Simulation summary

Calculations on TiWAl (space group No. 42) (-1.6% uniaxial deformation along [010]) with DFT (PBEsol) yield a lattice constant a of 4.620 Å, a lattice constant b of 13.74 Å, a lattice constant c of 8.804 Å, a density of 9.223 g/cm³, a mean distance to the nearest neighbour of 2.662 Å and a shortest distance from Ti to its first shell of neighbours of 2.672 Å.
With PBE+D3(BJ), we obtain for W4Se5Te3 (space group Cm) a lattice constant a of 27.11 Å, a lattice constant b of 3.362 Å, a lattice constant c of 5.801 Å, a density of 9.695 g/cm³, a mean distance to the nearest neighbour of 2.582 Å and a β of the conventional cell of 101.3 °.
Calculations on TiSi₃O₈ (space group No. 160) (-3% uniaxial deformation along [1-100]) with DFT (PBEsol) yield a lattice constant a of 5.279 Å, a lattice constant c of 27.13 Å, a density of 1.937 g/cm³, a mean distance to the nearest neighbour of 1.625 Å, a shortest distance from Ti to its first shell of neighbours of 1.757 Å and a longest distance from Ti to its first shell of neighbours of 1.816 Å.
Calculations on LiCr₃Fe₂O₈ (space group No. 160) with PBE+U yield a lattice constant a of 5.974 Å and a lattice constant c of 14.60 Å.
With r2SCAN+D3(BJ), we obtain for TiPtSe₄ (space group No. 10) (at a pressure of 8 GPa) a lattice constant a of 5.398 Å, a lattice constant b of 3.575 Å, a lattice constant c of 5.929 Å, a density of 8.114 g/cm³, a mean distance to the nearest neighbour of 2.500 Å and a shortest distance from Pt to its first shell of neighbours of 2.486 Å.
With DFT (PBEsol), we obtain for ordered Cd₀.₂₅Zn₀.₇₅O (space group No. 160) (biaxially strained by +1.5% in the (0001) plane) a lattice constant a of 3.335 Å, a lattice constant c of 32.52 Å, a density of 5.926 g/cm³, a mean distance to the nearest neighbour of 1.992 Å, a shortest distance from O to its first shell of neighbours of 1.946 Å and a longest distance from O to its first shell of neighbours of 2.205 Å.
With DFT (PBEsol), we obtain for HfZrTiN₃ (space group No. 44) (biaxially strained by +1.5% in the (001) plane) a lattice constant a of 3.181 Å, a lattice constant b of 4.506 Å, a lattice constant c of 9.308 Å, a density of 8.952 g/cm³, a mean distance to the nearest neighbour of 2.198 Å and a shortest distance from Zr to its first shell of neighbours of 2.240 Å.
With DFT (PBE), we obtain for ordered Zr₀.₅Ti₀.₅N (space group No. 166) (biaxially strained by -0.8% in the (0001) plane) a lattice constant a of 3.111 Å, a lattice constant c of 30.85 Å, a density of 6.436 g/cm³, a mean distance to the nearest neighbour of 2.196 Å, a shortest distance from Zr to its first shell of neighbours of 2.262 Å and a longest distance from Zr to its first shell of neighbours of 2.264 Å.
Calculations on rhombohedral barium metatitanate with DFT (PBEsol) yield a lattice constant a of 5.658 Å, a lattice constant c of 6.956 Å, a density of 6.025 g/cm³, a mean distance to the nearest neighbour of 2.061 Å and a shortest distance from Ti to another atom of 1.883 Å. When it is measured, a = 5.656, c = 6.951 Å (rhombohedral, hexagonal axes). When BaTiO3 (phase not stated) is measured, the density is 6.02 g/cm³ (with 0.45 wt% Fe2O3).
With DFT (PBE), we obtain for MnP-type iron(III) phosphide a lattice constant a of 5.160 Å, a lattice constant b of 3.049 Å, a lattice constant c of 5.772 Å, a density of 6.350 g/cm³ and a mean distance to the nearest neighbour of 2.228 Å. In experiments on it, a = 5.197, b = 3.099, c = 5.794 Å (orthorhombic MnP-type, 300 K, Pnma setting, diffraction, on the paper's own axes) and the density is 6.07 g/cm³ (orthorhombic).
With DFT (PBEsol), we obtain for Sn₂Si₃CGe₄ (space group No. 160) a lattice constant a of 3.916 Å, a lattice constant c of 48.89 Å, a density of 4.790 g/cm³, a mean distance to the nearest neighbour of 2.370 Å, a shortest distance from Si to its first shell of neighbours of 2.305 Å and a longest distance from Si to its first shell of neighbours of 2.405 Å.
With DFT (PBE), we obtain for thallium gallium selenide (space group No. 23) a lattice constant a of 6.800 Å, a lattice constant b of 7.914 Å, a lattice constant c of 8.197 Å, a density of 6.505 g/cm³, a mean distance to the nearest neighbour of 2.716 Å and a shortest distance from Ga to its first shell of neighbours of 2.467 Å. Experimentally, TlGaSe2 (C2/c) has a density of 6.4 g/cm³.
Calculations on Zr₄Co₂In₅ (space group No. 10) (biaxially strained by -1.5% in the (001) plane) with DFT (PBEsol) yield a lattice constant a of 7.322 Å, a lattice constant b of 3.205 Å, a lattice constant c of 9.062 Å, a density of 8.284 g/cm³, a mean distance to the nearest neighbour of 2.679 Å and a shortest distance from In to its first shell of neighbours of 2.778 Å.
Calculations on a 2D sheet of molybdenum(IV) telluride (uniaxial strain ε_yy = +1.5%, y in-plane and ⊥ shortest lattice vector) with DFT (PBE) yield a lattice constant a of 3.410 Å, a lattice constant b of 6.457 Å, a mean distance to the nearest neighbour of 2.739 Å, a height between the outermost atoms of 4.113 Å, a shortest distance from Mo to its first shell of neighbours of 2.697 Å and a longest distance from Mo to its first shell of neighbours of 2.921 Å.
Calculations on TaNb₂CN₂ (space group No. 187) (biaxially strained by +4.5% in the (0001) plane) with DFT (PBEsol) yield a lattice constant a of 3.095 Å, a lattice constant c of 8.448 Å, a density of 9.639 g/cm³, a mean distance to the nearest neighbour of 2.256 Å, a shortest distance from N to its first shell of neighbours of 2.247 Å and a longest distance from N to its first shell of neighbours of 2.313 Å.
Calculations on MgCu2 (space group Fd-3m) (-1.5% biaxial strain in the (111) plane) with DFT (PBEsol) yield a lattice constant a of 6.899 Å, a density of 6.129 g/cm³, a mean distance to the nearest neighbour of 2.565 Å, a shortest distance from Cu to its first shell of neighbours of 2.417 Å, a longest distance from Cu to its first shell of neighbours of 2.460 Å and a strain normal to the (111) plane of 1.119 %. Experiment gives unstrained MgCu2 (C15 (MgCu2 type), Fd-3m) a = 7.03 Å. Experiment gives unstrained MgCu2 (Fd-3m) a density of 5.7924 g/cm³ (single crystal, 200 K).
Calculations on Ca₂Ni₃Si₂ (space group No. 51) with DFT (PBE) yield a lattice constant a of 9.033 Å, a lattice constant b of 3.895 Å and a lattice constant c of 6.922 Å.
With DFT (PBEsol), we obtain for Sc2Zn3Sb4 (space group P-43m) (at 1 GPa) a lattice constant a of 6.301 Å, a density of 5.132 g/cm³, a mean distance to the nearest neighbour of 2.720 Å and a mean distance from the Zn site to its 4 nearest neighbours of 2.723 Å.
Calculations on MoGeSi (space group P4/mmm) (+0.75% biaxial strain in the (001) plane) with DFT (PBEsol) yield a lattice constant a of 3.267 Å, a lattice constant c of 7.975 Å, a density of 7.676 g/cm³, a mean distance to the nearest neighbour of 2.620 Å, a shortest distance from Si to its first shell of neighbours of 2.549 Å and a longest distance from Si to its first shell of neighbours of 2.713 Å.
With DFT (PBE), we obtain for cupric tungstate (space group No. 2) a lattice constant a of 4.853 Å, a lattice constant b of 4.940 Å, a lattice constant c of 6.057 Å, a density of 7.260 g/cm³, a mean distance to the nearest neighbour of 1.869 Å and a shortest distance from Cu to its first shell of neighbours of 1.938 Å. As measured, CuWO4 (P-1) has a = 4.709, b = 5.845, c = 4.884 Å (triclinic cuproscheelite, powder x-ray diffraction, on the paper's own axes) and a density of 7.79 g/cm³ (distorted wolframite, single crystal, X-ray density, X-ray diffraction).
Calculations on bulk Janus 3R-MoSSe (biaxially strained by -2% in the (0001) plane) with PBE+D3(BJ) yield a lattice constant a of 3.153 Å, a lattice constant c of 18.68 Å, a density of 6.413 g/cm³, a mean distance to the nearest neighbour of 2.431 Å, a shortest distance from Mo to its first shell of neighbours of 2.390 Å and a longest distance from Mo to its first shell of neighbours of 2.514 Å.
Calculations on TaNiAl₂ (space group No. 119) (-1.5% uniaxial deformation along [001]) with DFT (PBE) yield a lattice constant a of 3.826 Å, a lattice constant c of 8.045 Å, a density of 8.279 g/cm³, a mean distance to the nearest neighbour of 2.706 Å, a shortest distance from Ta to its first shell of neighbours of 2.706 Å and a longest distance from Ta to its first shell of neighbours of 2.776 Å.
With DFT (PBEsol), we obtain for InGaAlSb₃ (space group No. 156) (biaxially strained by -1.2% in the (0001) plane) a lattice constant a of 4.368 Å, a lattice constant c of 10.92 Å, a density of 5.308 g/cm³, a mean distance to the nearest neighbour of 2.670 Å, a shortest distance from Ga to its first shell of neighbours of 2.653 Å and a longest distance from Ga to its first shell of neighbours of 2.664 Å.
With DFT (PBE), we obtain for SmFe₂Co₂B (space group No. 35) a lattice constant a of 5.089 Å, a lattice constant b of 8.896 Å and a lattice constant c of 6.855 Å.